trigonal GaAl$_2$N$_3$ (space group P$\bar{3}$m1) (at 8 GPa) was studied in MS-PBEl, where its average volume per atom equals 8 Å^3/atom.
Within DFT (r2SCAN), rhombohedral SrZnO$_2$ (space group R$\bar{3}$m) (+1% biaxial strain in the (10-10) plane) is found to have an average volume per atom of 19 Å^3/atom. Experiment gives unstrained SrZnO2 (Pnma) a volume of 13.90 Å³/atom (diffraction).
Zr2Sn (space group I4/mmm) was studied in DFT (r2SCAN), where its average volume per atom equals 22 Å^3/atom.
Within DFT-PBEsol, orthorhombic Mn$_2$OsSi (space group Pmmm) (+2.4% biaxial strain in the (100) plane) (remark: doubtful) is found to have an average volume per atom of 12 Å^3/atom.
orthorhombic InGa$_3$P$_2$Bi$_2$ (space group Amm2) was studied in DFT (r2SCAN), where its average volume per atom equals 27 Å^3/atom.
Within r²SCAN+rVV10, Zr2RuGe (space group P21/m) is found to have an average volume per atom of 19 Å^3/atom.
Within r²SCAN+SOC, tetragonal AgAu$_5$Sn$_2$ (space group I4/mmm) is found to have an average volume per atom of 19 Å^3/atom.
Within r²SCAN+D3(BJ), LuAlCl6 (space group C2) is found to have an average volume per atom of 25 Å^3/atom.
monoclinic In$_2$Ga$_2$AsP$_2$Sb (space group P2) (at 2 GPa) was studied in SevenNet-l3i5 (machine-learned potential), where its average volume per atom equals 26 Å^3/atom.
trigonal Pd$_2$Ga$_3$ (space group P$\bar{3}$m1) was studied in rVV10, where its average volume per atom equals 17 Å^3/atom.
Within DFT (r2SCAN), Y3GaC (space group Pm-3m) is found to have an average volume per atom of 23 Å^3/atom.
Within MACE-MPA-0 (machine-learned potential), hexagonal YHf$_2$Al$_6$ (space group P6/mmm) is found to have an average volume per atom of 18 Å^3/atom.
YPt4In (space group F-43m) was studied in hybrid DFT (HSE06), where its average volume per atom equals 18 Å^3/atom.
Within rVV10, BiInSb2S6 (space group Cm) (at 4 GPa) is found to have an average volume per atom of 23 Å^3/atom.
Within DFT (r2SCAN), orthorhombic AgCu$_2$PS$_4$ (space group Pmn2$_1$) (-1.6% biaxial strain in the (001) plane) is found to have an average volume per atom of 18 Å^3/atom.
Within PET-OMAD-S (machine-learned potential), orthorhombic ordered Hf$_{0.5}$Zr$_{0.5}$O$_2$ (space group Pmn2$_1$) is found to have an average volume per atom of 10 Å^3/atom.
Within DFT-PBEsol, orthorhombic SrLiIn$_4$Pd$_2$ (space group Immm) is found to have an average volume per atom of 22 Å^3/atom.
trigonal Y$_3$SbBi$_2$ (space group P$\bar{3}$m1) was studied in hybrid DFT (HSE06), where its average volume per atom equals 31 Å^3/atom.
Within DFT (r2SCAN), MgB2C2 (space group Pnnm) (at 15 GPa) is found to have an average volume per atom of 8 Å^3/atom.
Rb2Na2HgP2 (space group R-3m) was studied in DFT (r2SCAN), where its average volume per atom equals 33 Å^3/atom.
Within r²SCAN-L, trigonal GaBNP (space group P3m1) (at 4 GPa) is found to have an average volume per atom of 12 Å^3/atom.
rhombohedral Ga$_2$Al$_2$BP$_5$ (space group R3m) was studied in DFT (r2SCAN), where its average volume per atom equals 19 Å^3/atom.
trigonal MgCdSnS$_3$ (space group P3m1) was studied in DFT-PBEsol, where its average volume per atom equals 20 Å^3/atom.
Within DFT-PBEsol, TiSi2C3 (space group P3m1) (at 15 GPa) is found to have an average volume per atom of 10 Å^3/atom.
orthorhombic Rb$_2$K$_2$Sr$_3$CaSb$_4$ (space group Fmm2) was studied in PET-OMat-S (machine-learned potential), where its average volume per atom equals 45 Å^3/atom.
Within MACE-MPA-0 (machine-learned potential), EuIO$_4$P$_2$ (space group P4/mmm, #123) is found to have an average volume per atom of 15 Å^3/atom.
rhombohedral LiCaCl$_3$ (space group R3c) was studied in optB88-vdW, where its average volume per atom equals 23 Å^3/atom.
orthorhombic CsRb$_3$Pt$_2$H$_4$ (space group Amm2) was studied in DFT-PBEsol, where its average volume per atom equals 23 Å^3/atom.
Within SevenNet-l3i5 (machine-learned potential), tetragonal ordered MgIn$_{0.5}$Ga$_{0.5}$ (space group P4/mmm) is found to have an average volume per atom of 21 Å^3/atom.
tetragonal Mg$_2$HgZn$_2$S$_5$ (space group I$\bar{4}$m2) (at 1.5 GPa) was studied in MS-PBEl, where its average volume per atom equals 22 Å^3/atom.
Within hybrid DFT (HSE06), Mg3Zn3S2Te4 (space group P3m1) is found to have an average volume per atom of 28 Å^3/atom.
orthorhombic KAu$_2$PSe$_4$ (space group I222) (at 4.5 GPa) was studied in SevenNet-l3i5 (machine-learned potential) (remark: doubtful: it relaxed to a cell whose proportions differ from the given one's by over 8%), where its average volume per atom equals 24 Å^3/atom.